First-principles data

Au3Ag3O4 (#166), +1.2% axial strain in the [0001] direction by TASK => density of states within about 0.2 eV of the Fermi energy 0.702 states/eV per atom
NiMoNb2 (#123) by SCAN+rVV10 => density of states within about 0.2 eV of the Fermi energy 0.898 states/eV per atom
Al2Co3Ti2 (#160) by vdW-DF-cx (remark: doubtful) => density of states within about 0.2 eV of the Fermi energy 1.139 states/eV per atom, spin polarization around the Fermi energy -12.17 %, maximum atom-resolved spin moment 0.837 μB
TlAgSr2 (#11), same cell size and shape as Sr2AgAl by HSE06 => density of states within about 0.2 eV of the Fermi energy 0.459 states/eV per atom
Cu2Ni5Cr (#139) by BEEF-vdW => density of states within about 0.2 eV of the Fermi energy 1.249 states/eV per atom, spin polarization around the Fermi energy 30.27 %, maximum atom-resolved spin moment 1.822 μB
W5Ti2 (#12) by HSEsol+SOC => density of states within about 0.2 eV of the Fermi energy 0.663 states/eV per atom
V2Mo3 (#123), same cell size and shape as Mo3Cr2 by PBEsol => density of states within about 0.2 eV of the Fermi energy 0.626 states/eV per atom
Sb4S2SeTe3 (#44) by r2SCAN => density of states within about 0.2 eV of the Fermi energy 0.383 states/eV per atom
Pd3YbB2 (#191) by PBEsol (remark: doubtful: two programs disagree under PBEsol) => density of states within about 0.2 eV of the Fermi energy 1.940 states/eV per atom
CuSi2 (#225) by OFR2 => density of states within about 0.2 eV of the Fermi energy 0.363 states/eV per atom, average band velocity magnitude at E_F 10.64 10⁵ m/s
MnLiAs (#129) by LDA (remark: not the ground state) => density of states within about 0.2 eV of the Fermi energy 0.534 states/eV per atom, spin polarization around the Fermi energy -49.26 %, maximum atom-resolved spin moment 2.518 μB, magnetocrystalline anisotropy energy E_MCA (positive favors an easy axis) -0.132 meV per atom, E_MCA/V (easy axis positive) -1.589 MJ/m³, local orbital moment on the most magnetic species 0.034 μB; vs experiment: MnLiAs (tetragonal, antiferromagnetic, P4/nmm): ordered moment = 3.72 μB (for Mn, 1.6 K, neutron powder diffraction)
Hg5Cu4Mn (#123), (001) biaxial strain, ε = +2.4% by OFR2 => density of states within about 0.2 eV of the Fermi energy 0.325 states/eV per atom, spin polarization around the Fermi energy -19.47 %, maximum atom-resolved spin moment 4.002 μB
Al3Cu2Pd (#123) by r2SCAN-L => density of states within about 0.2 eV of the Fermi energy 0.245 states/eV per atom
Co8Fe (#139) by r2SCAN-L => density of states within about 0.2 eV of the Fermi energy 0.934 states/eV per atom, spin polarization around the Fermi energy -70.85 %, maximum atom-resolved spin moment 2.636 μB
Pt4CoFe3 (#12) by PBEsol => density of states within about 0.2 eV of the Fermi energy 0.716 states/eV per atom, spin polarization around the Fermi energy -42.25 %, maximum atom-resolved spin moment 2.906 μB
Co2AgNi5 (P2), +0.75% biaxial strain in the (001) plane by r2SCAN => density of states within about 0.2 eV of the Fermi energy 0.960 states/eV per atom, spin polarization around the Fermi energy -71.43 %, maximum atom-resolved spin moment 2.014 μB, strain energy 1.399 meV per atom, average in-plane normal stress (+ tensile, − compressive) 2.837 GPa